First-principles data

Formula	Space group	System	Theory	Remark	Result	experiment
BaKSeCl	P4/mmm, #123	-	PET-OMAD-S (machine-learned potential)	-	volume 33.5 Å³ per atom	-
HgCd3Se2Te2	Amm2	-	PBEsol	-	minimum optical phonon frequency ω_min at the Γ point (imaginary modes negative) 22.38 1/cm; average κL at 300 K 1.758 W m⁻¹ K⁻¹; average lattice thermal conductivity of the isotopically pure crystal at 300 K 1.769 W m⁻¹ K⁻¹	-
LiNiBa₂	R3m, #160	-	vdW-DF3-opt2	-	average DOS within approximately ±0.2 eV of the Fermi level 1.026 states/eV per atom; mean Fermi velocity ⟨vF⟩ 2.411 10⁵ m/s	-
PtBa₃O₄	I4/mmm, #139	under biaxial strain of +1% in the (001) plane	PET-OMat-S+D3(BJ) (machine-learned potential)	without LO-TO splitting	highest optical phonon frequency at Γ 585 1/cm	-
Pt2Si	Fm-3m	-	LAK	-	volume 15.8 Å³ per atom	Pt2Si (I4/mmm): volume = 15.49 Å³/atom (diffraction)
ordered Hg₀.₂Mg₀.₈S₀.₂Se₀.₈	R3m, #160	-	r2SCAN	-	harmonic mean of the directional hole effective masses 0.376 m0	-
ordered In₀.₂₅Ga₀.₂₅Al₀.₅N	C2/m, #12	-	GW (G0W0@HSE06)	-	calculated bandgap 3.67 eV	-
HfIrCuIn	F-43m	-	HSE12s+SOC	-	volume 16.7 Å³ per atom	-
MoAs	P6̄m2, #187	-3% strain along the [0001] axis, no transverse cell relaxation	rSCAN	-	average DOS within approximately ±0.2 eV of the Fermi level 0.456 states/eV per atom; mean Fermi velocity ⟨vF⟩ 5.374 10⁵ m/s; E(ε) − E(0) 20.54 meV atom⁻¹; applied uniaxial stress (σ > 0 for tension) -13.98 GPa	-
GaSc₂N₃	Cmcm, #63	-	PBEsol	-	formation enthalpy -1.38 eV/atom	-
Ca4Mg2Te5S	C2/m	-	HSE06	-	volume 29.0 Å³ per atom	-
Ba3Sr2SnS6	C2	-	r2SCAN+rVV10+SOC	-	formation enthalpy -2.16 eV/atom	-
La₂Ge₂Te	R3̄m, #166	-	HSEsol+SOC	-	volume 27.1 Å³ per atom	-
Fr2AuScBr2Cl4	I4/mmm	-	AM05	-	harmonic mean of the directional hole effective masses 0.924 m0	-
Zn₃Li₂	P3̄m1, #164	-	PBEsol	-	compression modulus 37 GPa	-
AuK₅O₂Te	P4/mmm, #123	-	HSE06	-	formation enthalpy -1.08 eV/atom	-